DFT results

We ran r²SCAN on In2Al2PSb3 [P-4m2] and found that its formation energy is -0.26 eV per atom.

When Zn$_3$InAlS$_6$ (zinc indium aluminum sulfide) [R3] is calculated with HSE06, the calculated min. direct gap is 3.146 eV and the directionally averaged hole effective mass (harmonic mean) is 0.722 m_0.

When the Nb-Mo compound Nb$_7$Mo [P4/mmm] ((110) plane strained biaxially by -1.5%) is calculated with r²SCAN, the near-Fermi-level density of states (DOS, window half-width ≈ 0.2 eV) is 1.221 states/eV per atom, the energy relative to the unstrained structure is 4.239 meV atom⁻¹ and the average in-plane stress (σ$_{xx}$ + σ$_{yy}$)/2 (tensile > 0) is -2.609 GPa.

We ran GGA-PBEsol on Ag$_3$VS$_3$Te [R3m] and found that its formation energy is -0.33 eV per atom.

When NaH$_6$PO$_6$ [P2$_1$2$_1$2$_1$] is calculated with HSE06, the calculated min. direct gap is 7.238 eV.

We ran HSE06 on RbMnSb [P4/nmm] and found that its electron effective mass m* is 0.28 m_0.

We ran HSE06+SOC on NdSH [P4/nmm] and found that its largest single-site spin moment (m$_{max}$) is 2.794 μB and its maximum absolute site-resolved orbital moment m$_{orb}$ is 2.315 μB.

We ran vdW-DF-C09 on In$_4$NPAs$_2$ [P3m1] and found that its calculated E$_g$ is 0.00 eV.

We ran SevenNet-0 (machine-learned potential) on MgMnO$_3$ (magnesium manganese oxide) [Cmcm] (remark: not the ground state) and found that its cell volume per atom is 14.3 Å^3/atom.

We ran GGA-PBEsol on Zn3MnO4 [Pmmm] and found that its shear modulus (VRH average) is 59.36 GPa, its Hill-averaged Young's modulus is 160.5 GPa, its largest single-site spin moment (m$_{max}$) is 4.166 μB, its ν (Hill average) is 0.352, its longitudinal acoustic velocity (polycrystalline average) is 6.283 km s⁻¹ and its shear sound speed (polycrystalline) is 3.003 km s⁻¹.

We ran PBEsol+D3(BJ) on AgBiS$_2$ (silver bismuth sulfide) [P4mm] (remark: doubtful: it relaxed to a cell whose proportions differ from the given one's by over 8%) and found that its minimum optical phonon frequency ω$_{min}$ at the Γ point (imaginary modes negative) is 17.37 1/cm.

When MnS6F2 [C2/m] (spins ferromagnetic) is calculated with HSE06, the largest single-site spin moment (m$_{max}$) is 4.267 μB.

When Y$_4$GaInN$_6$ (yttrium gallium indium nitride) [C2/m] is calculated with HSE06, the In-site bond length averaged over the 6 nearest neighbours is 2.396 Å.

When Nb5Cu3 [P4/mmm] (on the lattice of Zr5Cu3) is calculated with BEEF-vdW, the near-Fermi-level density of states (DOS, window half-width ≈ 0.2 eV) is 1.475 states/eV per atom.

We ran r2SCAN+D3(BJ) on Hf$_2$Zr$_2$NbS$_{10}$ (hafnium zirconium niobium sulfide) [P3m1] (at 1.5 GPa) and found that its unit cell dimension a is 3.570 Å, its lattice constant c is 28.49 Å, its ρ is 5.031 g/cm^3, its ⟨d$_{NN}$⟩ is 2.525 Å, its shortest Nb–neighbor distance in the first coordination shell is 2.509 Å and its maximum first-shell bond length around niobium is 2.509 Å.

When Cr5Ge3C [P63/mcm] is calculated with GGA-PBEsol, the unit cell dimension a is 7.005 Å, the lattice constant c is 4.907 Å, the ρ is 7.802 g/cm^3, the ⟨d$_{NN}$⟩ is 2.247 Å, the shortest C–neighbor distance in the first coordination shell is 1.985 Å and the maximum first-shell bond length around carbon is 1.985 Å.

Experimentally, unstrained TiS3 (P21/m) has a band gap of 1.0 eV. We ran HSE06+D3 on TiS$_3$ (titanium sulfide) [P2$_1$/m] (+3.6% [100]/[010] shear strain) and found that its calculated E$_g$ is 0.94 eV.

We ran MACE-MPA-0 (machine-learned potential) on CdGa4Sb4S [R3m] (+1.6% uniaxial strain along [11-20]) and found that its cell volume per atom is 29.4 Å^3/atom.

We ran GGA-PBEsol on the Fe-Pt compound Fe$_2$Pt$_7$ [Fmmm] (remark: without LO-TO splitting) and found that its highest optical phonon frequency at Γ is 233 1/cm.

We ran r²SCAN on Tl$_2$PbBr$_4$ (thallium lead bromide) [C2/m] and found that its cell volume per atom is 36.4 Å^3/atom.

We ran MACE-MPA-0 (machine-learned potential) on the Zn-Ga-Mg compound Zn$_2$GaMg [Pmma] and found that its minimum optical phonon frequency ω$_{min}$ at the Γ point (imaginary modes negative) is 61.13 1/cm.

When Nb$_2$CrB$_6$ (niobium chromium boride) [P6/mmm] (using the V$_2$CrB$_6$ cell parameters) is calculated with rSCAN, the calculated E$_g$ is 0.00 eV.

We ran PET-OMAD-S (machine-learned potential) on Y$_6$NiGe$_2$ (yttrium nickel germanide) [P$\bar{6}$2m] and found that its cell volume per atom is 24.1 Å^3/atom.

We ran r2SCAN+rVV10 on SnReSSe$_3$ [Pm] (remark: doubtful) and found that its largest single-site spin moment (m$_{max}$) is 1.306 μB.

We ran GGA-PBEsol on Ag$_2$ZnGa$_2$S$_5$ (silver zinc gallium sulfide) [Cm] and found that its cell volume per atom is 20.6 Å^3/atom.

We ran GGA-PBEsol on the Mn-Ag compound MnAg$_3$ [I4/mmm] (using the MnPd$_3$ cell parameters) and found that its near-Fermi-level density of states (DOS, window half-width ≈ 0.2 eV) is 0.570 states/eV per atom, its spin polarization P close to the Fermi level is -58.20 % and its largest single-site spin moment (m$_{max}$) is 3.915 μB.

When Zr2PtPdGa2 [P-6m2] is calculated with SevenNet-l3i5 (machine-learned potential), the bulk elastic modulus is 134 GPa.

We ran PET-OMat-S (machine-learned potential) on the Co-Ta-Mo compound CoTaMo$_4$ [Cmmm] and found that its cell volume per atom is 15.5 Å^3/atom.

We ran r²SCAN on Ti2VSi2 [P4/mbm] and found that its unit cell dimension a is 6.449 Å, its lattice constant c is 3.477 Å, its ρ is 4.658 g/cm^3 and its ⟨d$_{NN}$⟩ is 2.454 Å.

When the V-Ag compound V$_7$Ag [Im$\bar{3}$m] is calculated with GGA-PBEsol, the minimum optical phonon frequency ω$_{min}$ at the Γ point (imaginary modes negative) is 105.0 1/cm.

When Ag3BiSe4 [C2/m] is calculated with HSE06, the calculated E$_g$ is 0.00 eV.

We ran GGA-PBEsol on Ba$_2$Y$_2$O$_5$ (barium yttrium oxide) [P4/mmm] (remark: doubtful) and found that its directionally averaged hole effective mass (harmonic mean) is 1.244 m_0.